Calculated properties

formula; symmetry; system; functional; remark; result; observed
AgHfPd2; I4/mmm; at the lattice parameters of HfPd2Cu; DFT-r2SCAN; -; "⟨d_NN⟩ 2.776 Å; mean distance between the silver site and the 12 closest atoms 2.784 Å"; -
C5Ge4Si3; P3m1; -; PET-OMat-S (machine-learned potential); without LO-TO splitting; top zone-centre optical mode 1027 1/cm; -
As2Cd2KRb; C2/m; -; DFT-PBEsol; -; "cell parameter a 7.797 Å; b-axis length 4.527 Å; length of lattice vector c 10.33 Å; ρ_calc 4.547 g/cm3; ⟨d_NN⟩ 2.954 Å; mean Rb–neighbor distance (12 nearest neighbors) 3.735 Å"; -
Si-I; -; -; DFT-r2SCAN; without LO-TO splitting; top zone-centre optical mode 518 1/cm; highest zone-centre phonon 520 cm⁻¹ (diamond cubic, single crystal, micro-Raman)
N4SiSnZn2; I-4; -; MACE-MPA-0 (machine-learned potential); -; lowest zone-centre optic mode frequency (negative when imaginary) 148.1 1/cm; -
AgNiY; Cmcm; -; DFT-PBEsol; -; "aggregate compressional wave velocity V_P 4.327 km/s; shear sound speed (polycrystalline) 2.051 km/s; θ_D from the mean sound velocity 261.4 K"; -
STe5Zr3; P3m1; -; BEEF-vdW; -; N(E) within ~0.2 eV of E_F 0.268 states/eV per atom; -
GeSiC; Imm2; +3% uniaxial strain along [100], other dimensions held; HSE12; -; "E_strained − E_unstrained 12.22 meV/atom; uniaxial stress (tension positive) 8.981 GPa"; -
Zn2SSe; I-42d; -1% biaxial strain in the (110) plane; MACE-MPA-0 (machine-learned potential); without LO-TO splitting; top zone-centre optical mode 293 1/cm; -
Br4KRb2Tl; P2/m; -; N12; -; ΔE_f -1.48 eV per atom; -
stannite Cu2CdSiTe4; I-42m; +1% biaxial strain in the (110) plane; DFT-r2SCAN; -; lowest zone-centre optic mode frequency (negative when imaginary) 45.46 1/cm; -
AsGaIn2PSb; Cm; strained +3.38% in shear between [100] and [010]; HISS; -; "calculated minimum direct energy gap 0.865 eV; E_strained − E_unstrained 2.833 meV/atom; shear stress σ_s 0.991 GPa"; -